DFT results

DFT-LDA predicts that c-zirconium(IV) nitride in #220 has a V/N of 10.5 Å³/atom. Experiment gives Zr3N4 (I-43d) a volume of 10.94 Å³/atom (diffraction).
revTPSS predicts that tetragonal potassium superoxide in #139 has a heat of formation of -0.85 eV/atom. As measured, it has a formation enthalpy of -67.6 kcal/mol, or -0.977 eV/atom (298 K).
r2SCAN+D3 predicts that rock-salt sodium chloride in #225 has a sound velocity, longitudinal of 4.89 km s⁻¹, a transverse sound velocity of 2.85 km s⁻¹ and a TD of 335 K. Experimentally, it has a longitudinal speed of sound of 4.56 km/s (Voigt-Reuss-Hill average of measured elastic constants), a transverse speed of sound of 2.607 km/s (295 K, Voigt-Reuss-Hill average of measured elastic constants) and a Debye temperature of 321 K (0 K).
r2SCAN+D3 predicts that scandium aluminate perovskite has a V/N of 9.2 Å³/atom. As measured, it has a volume of 9.30 Å³/atom (283 K, diffraction).
r²SCAN predicts that tetragonal tungsten monoboride has an aggregate shear modulus of 221 GPa, an isotropic Young's modulus of 550 GPa, a Poisson's ratio (polycrystalline average) of 0.247, a single-crystal elastic constant C11 of 598 GPa, a single-crystal elastic constant C12 of 242 GPa and a single-crystal elastic constant C13 of 240 GPa. In the lab, WB (β, orthorhombic Bf CrB-type, Cmcm) shows a Young's modulus of 608 GPa.
RPA predicts that Ru2TiGe in #225 (single point on the r2SCAN geometry) has an energy required to separate the solid into free neutral atoms of 6.14 eV/atom.
AM05 predicts that potassium lead chloride in #14 (remark: it relaxed far from the starting structure) has an aggregate shear modulus of 9.77 GPa, an isotropic Young's modulus of 24.7 GPa, a Poisson's ratio (polycrystalline average) of 0.264, a single-crystal elastic constant C11 of 35.9 GPa, a single-crystal elastic constant C12 of 10.8 GPa and a single-crystal elastic constant C13 of 15.4 GPa. In experiments on KPb2Cl5 (P21/c), the shear modulus is 11.1 GPa (monoclinic, G55 component) and the Young's modulus is 24.9 GPa (single crystal, E2, along axis 2, approximate).
r²SCAN gives cadmium oxide in #225 a calculated bandgap energy of 0.00 eV. Measurements on it find an optical gap of 2.3 eV.
vdW-DF3-opt2 predicts that Eu3In2P4 in #58 has a calculated bandgap energy of 0.00 eV. Experimentally, it has a band gap of 0.5 eV (approximate, from Eg/2kT fit over 130-300 K, resistivity vs temperature).
r2SCAN+rVV10 gives rhodochrosite (manganese carbonate) a length of lattice vector a of 4.762 Å and a c lattice constant of 15.438 Å. When MnCO3 (R-3c) is measured, a = 4.768, c = 15.635 Å (calcite type).
revPBE gives alpha-gallium nitride (remark: the highest of several in any direction) an ωLO(Γ) of 686 cm^-1. When it is measured, the zone-centre LO phonon is 92 meV (approximate).
revPBE gives CuSO4·5H2O in #2 (remark: it relaxed far from the starting structure) a heat of formation of -0.92 eV/atom. As measured, it has a formation enthalpy of -2279.6 kJ/mol for CuSO4(H2O)5 (chalcanthite, 298.15 K).
AM05 predicts that rock-salt titanium nitride has an aggregate shear modulus of 203 GPa, an isotropic Young's modulus of 498 GPa, a Poisson's ratio (polycrystalline average) of 0.225, a single-crystal elastic constant C11 of 649 GPa, a single-crystal elastic constant C12 of 127 GPa and a single-crystal elastic constant C13 of 127 GPa. Measurements on it find a shear modulus of 192 GPa (cubic), a Young's modulus of 340 GPa, a Poisson's ratio of 0.19 (polycrystal, 298 K), a C11 of 625 GPa (cubic) and a C12 of 171 GPa (cubic).
r2SCAN+D3 predicts that bixbyite indium oxide has a V/N of 13.0 Å³/atom. When In2O3 (Ia-3) is measured, the volume is 12.94 Å³/atom (diffraction).
HSEsol predicts that wurtzite zinc oxide has a heat of formation of -1.60 eV/atom. In the lab, ZnO (P63mc) shows a formation enthalpy of -350 kJ/mol (wurtzite, 300 K).
vdW-DF2 predicts that Cs2Cd3Te4 in #72 has a heat of formation of -0.76 eV/atom.